DFT results

Fe2Pt3 (R-3m), -1.5% biaxial strain in the (0001) plane / DFT-LDA / cell length a: 2.673 angstrom / c lattice constant: 32.61 angstrom / density ρ: 17.20 g/cm^3 / mean NN distance: 2.564 angstrom / shortest Pt nearest-neighbour distance: 2.572 angstrom / distance from Pt to its farthest first-shell neighbor: 2.849 angstrom
tetragonal MgNaAs (P4/nmm, #129) / GGA-PBE / cell length a: 4.419 angstrom / c lattice constant: 7.175 angstrom / density ρ: 2.896 g/cm^3 / mean NN distance: 2.799 angstrom / shortest Mg nearest-neighbour distance: 2.704 angstrom / distance from Mg to its farthest first-shell neighbor: 2.704 angstrom; vs measured: a = 4.422, c = 7.138 Å (diffraction)
orthorhombic MoW2Si6 (C222, #21), under uniaxial strain of +1.5% in the [100] direction / GGA-PBEsol / cell length a: 4.648 angstrom / unit cell dimension b: 7.930 angstrom / c lattice constant: 6.570 angstrom / density ρ: 8.670 g/cm^3 / mean NN distance: 2.557 angstrom / shortest Mo nearest-neighbour distance: 2.565 angstrom
rhombohedral Hf5C2N3 (R-3m, #166), biaxially strained by -2.4% in the (0001) plane / GGA-PBE / cell length a: 3.166 angstrom / c lattice constant: 40.24 angstrom / density ρ: 13.67 g/cm^3 / mean NN distance: 2.252 angstrom / shortest Hf nearest-neighbour distance: 2.241 angstrom / distance from Hf to its farthest first-shell neighbor: 2.300 angstrom
cubic manganese gallium nitride (Pm-3m, #221) / GGA-PBEsol / cell length a: 3.724 angstrom / density ρ: 7.990 g/cm^3 / mean NN distance: 2.016 angstrom; vs measured: a = 3.922 Å (cubic antiperovskite, powder, 198 K, high-energy X-ray PDF refinement)
tetragonal Rb2Mg2SbBi (P4mm, #99), under uniaxial strain of +2% in the [001] direction / GGA-PBE / cell length a: 4.946 angstrom / c lattice constant: 8.911 angstrom / density ρ: 4.192 g/cm^3 / mean NN distance: 3.245 angstrom / shortest Sb nearest-neighbour distance: 2.974 angstrom / distance from Sb to its farthest first-shell neighbor: 2.974 angstrom
tetragonal TiZrBa2O6 (P4mm, #99), biaxially strained by +3% in the (001) plane / GGA-PBEsol / cell length a: 5.906 angstrom / c lattice constant: 4.084 angstrom / density ρ: 5.942 g/cm^3 / mean NN distance: 2.156 angstrom / shortest Zr nearest-neighbour distance: 2.034 angstrom / distance from Zr to its farthest first-shell neighbor: 2.151 angstrom
monoclinic Ir2TiHfSi4 (Pm, #6) / r2SCAN meta-GGA / cell length a: 4.680 angstrom / unit cell dimension b: 3.879 angstrom / c lattice constant: 6.483 angstrom / density ρ: 10.20 g/cm^3 / mean NN distance: 2.415 angstrom / angle between the a and c axes of the conventional cell: 90.78 deg
trigonal GeTiO4 (P312, #149), biaxially strained by +0.5% in the (0001) plane / r2SCAN meta-GGA / cell length a: 5.602 angstrom / c lattice constant: 9.404 angstrom / density ρ: 2.398 g/cm^3 / mean NN distance: 1.752 angstrom / shortest Ge nearest-neighbour distance: 1.721 angstrom / distance from Ge to its farthest first-shell neighbor: 1.740 angstrom
trigonal MgPbSSe (P3m1, #156), at 2 GPa / GGA-PBE / cell length a: 4.217 angstrom / c lattice constant: 23.08 angstrom / density ρ: 4.801 g/cm^3 / mean NN distance: 2.603 angstrom / mean distance d_avg of the 4 nearest atoms from the Mg site: 2.547 angstrom
τ-Ni21Ta2B6 / GGA-PBE / cell length a: 10.51 angstrom
rhombohedral Mg2AsBr (R3m, #160), at 2 GPa / GGA-PBE / cell length a: 4.357 angstrom / c lattice constant: 20.13 angstrom / density ρ: 3.062 g/cm^3 / mean NN distance: 2.547 angstrom
orthorhombic NbTaAsP (Imm2, #44), biaxially strained by -2% in the (001) plane / GGA-PBE / cell length a: 3.308 angstrom / unit cell dimension b: 3.364 angstrom / c lattice constant: 11.82 angstrom / density ρ: 9.590 g/cm^3 / mean NN distance: 2.543 angstrom / shortest As nearest-neighbour distance: 2.584 angstrom
tetragonal Ni5PtMn2 (P4/mmm, #123) / GGA-PBEsol / cell length a: 3.591 angstrom / c lattice constant: 7.111 angstrom / density ρ: 10.84 g/cm^3 / mean NN distance: 2.492 angstrom / shortest Pt nearest-neighbour distance: 2.539 angstrom / distance from Pt to its farthest first-shell neighbor: 2.579 angstrom
monoclinic Zr2HfN3 (Cm, #8), under uniaxial strain of +1.2% in the [001] direction / r2SCAN meta-GGA / cell length a: 12.19 angstrom / unit cell dimension b: 3.166 angstrom / c lattice constant: 7.845 angstrom / density ρ: 9.316 g/cm^3 / mean NN distance: 2.268 angstrom / shortest N nearest-neighbour distance: 2.253 angstrom
In2Ga2As3Sb (R3m) / GGA-PBEsol / cell length a: 4.227 angstrom / c lattice constant: 41.74 angstrom / density ρ: 5.519 g/cm^3 / mean NN distance: 2.544 angstrom / shortest As nearest-neighbour distance: 2.461 angstrom / distance from As to its farthest first-shell neighbor: 2.615 angstrom
Pb4S2SeTe (Cmmm), -1% uniaxial strain along [010] / GGA-PBEsol / cell length a: 8.631 angstrom / unit cell dimension b: 12.09 angstrom / c lattice constant: 4.316 angstrom / density ρ: 8.110 g/cm^3 / mean NN distance: 2.998 angstrom / shortest Se nearest-neighbour distance: 2.959 angstrom
monoclinic Mo2NbSe4 (C2/m, #12), under uniaxial strain of +2% in the [001] direction / GGA-PBEsol / cell length a: 13.65 angstrom / unit cell dimension b: 3.235 angstrom / c lattice constant: 6.398 angstrom / density ρ: 7.748 g/cm^3 / mean NN distance: 2.539 angstrom / shortest Se nearest-neighbour distance: 2.491 angstrom
rhombohedral magnesium metagermanate (R32, #155), biaxially strained by -1.6% in the (11-20) plane / r2SCAN meta-GGA / cell length a: 4.946 angstrom / c lattice constant: 13.14 angstrom / density ρ: 5.120 g/cm^3 / mean NN distance: 1.909 angstrom / shortest Mg nearest-neighbour distance: 1.955 angstrom / distance from Mg to its farthest first-shell neighbor: 2.181 angstrom; vs measured: unstrained MgGeO3 (ilmenite, R-3): density 4.97 g/cm³
tetragonal Ru7Nb4Ta3 (P4mm, #99), biaxially strained by +2.25% in the (001) plane / GGA-PBE / cell length a: 3.129 angstrom / c lattice constant: 23.34 angstrom / density ρ: 11.79 g/cm^3 / mean NN distance: 2.726 angstrom / shortest Ru nearest-neighbour distance: 2.664 angstrom / distance from Ru to its farthest first-shell neighbor: 3.157 angstrom
trigonal Zn3CdS2Se2 (P3m1, #156) / GGA-PBE / cell length a: 4.026 angstrom / c lattice constant: 13.24 angstrom / density ρ: 4.742 g/cm^3 / mean NN distance: 2.421 angstrom
monoclinic Pd2TeSe3 (P21, #4), biaxially strained by -1.5% in the (010) plane / GGA-PBEsol / cell length a: 6.173 angstrom / unit cell dimension b: 6.379 angstrom / c lattice constant: 6.185 angstrom / density ρ: 7.875 g/cm^3 / mean NN distance: 2.549 angstrom / shortest Pd nearest-neighbour distance: 2.512 angstrom
tetragonal Ge5STe4 (I4/mmm, #139), at 1 GPa / GGA-PBE / cell length a: 4.164 angstrom / c lattice constant: 29.33 angstrom / density ρ: 5.915 g/cm^3 / mean NN distance: 2.840 angstrom / shortest S nearest-neighbour distance: 2.659 angstrom / distance from S to its farthest first-shell neighbor: 2.944 angstrom
CuAu3 (Pm-3m) / GGA-PBEsol / cell length a: 3.973 angstrom / density ρ: 17.32 g/cm^3 / mean NN distance: 2.810 angstrom; vs measured: a = 3.985 Å (cP4)
orthorhombic VTi3Si8 (C222, #21), biaxially strained by +1% in the (001) plane / GGA-PBEsol / cell length a: 8.192 angstrom / unit cell dimension b: 8.530 angstrom / c lattice constant: 4.694 angstrom / density ρ: 4.245 g/cm^3 / mean NN distance: 2.511 angstrom / shortest Ti nearest-neighbour distance: 2.530 angstrom
hexagonal CdPbS2 (P-6m2, #187) / r2SCAN+rVV10 / cell length a: 4.169 angstrom / c lattice constant: 16.60 angstrom / density ρ: 5.100 g/cm^3 / mean NN distance: 2.579 angstrom
orthorhombic SnGeSi2O8 (Imm2, #44), biaxially strained by -2% in the (001) plane / GGA-PBEsol / cell length a: 6.040 angstrom / unit cell dimension b: 6.189 angstrom / c lattice constant: 5.830 angstrom / density ρ: 5.723 g/cm^3 / mean NN distance: 1.802 angstrom / shortest O nearest-neighbour distance: 1.756 angstrom
hexagonal Pt2SbAs (P-6m2, #187), biaxially strained by -2% in the (0001) plane / GGA-PBEsol / cell length a: 3.953 angstrom / c lattice constant: 5.560 angstrom / density ρ: 12.95 g/cm^3 / mean NN distance: 2.662 angstrom / shortest As nearest-neighbour distance: 2.652 angstrom / distance from As to its farthest first-shell neighbor: 2.652 angstrom
Ca3Gd2In2Sb6 (Pbam) / PBE+U / cell length a: 11.87 angstrom / unit cell dimension b: 15.13 angstrom / c lattice constant: 4.392 angstrom
HfZrS4, sheet / GGA-PBEsol / cell length a: 3.623 angstrom / unit cell dimension b: 6.270 angstrom / mean NN distance: 2.537 angstrom / thickness between the outermost atoms: 2.893 angstrom / shortest Zr nearest-neighbour distance: 2.548 angstrom / distance from Zr to its farthest first-shell neighbor: 2.551 angstrom
monoclinic Mo2S3Se (Cm, #8) / PBE+D3(BJ) / cell length a: 12.29 angstrom / unit cell dimension b: 3.184 angstrom / c lattice constant: 5.509 angstrom / density ρ: 5.718 g/cm^3 / mean NN distance: 2.418 angstrom / angle between the a and c axes of the conventional cell: 98.46 deg
tetragonal TiHfN2 (P4/mmm, #123), biaxially strained by +1.5% in the (001) plane / GGA-PBEsol / cell length a: 3.142 angstrom / c lattice constant: 4.332 angstrom / density ρ: 9.875 g/cm^3 / mean NN distance: 2.166 angstrom / shortest Ti nearest-neighbour distance: 2.166 angstrom / distance from Ti to its farthest first-shell neighbor: 2.222 angstrom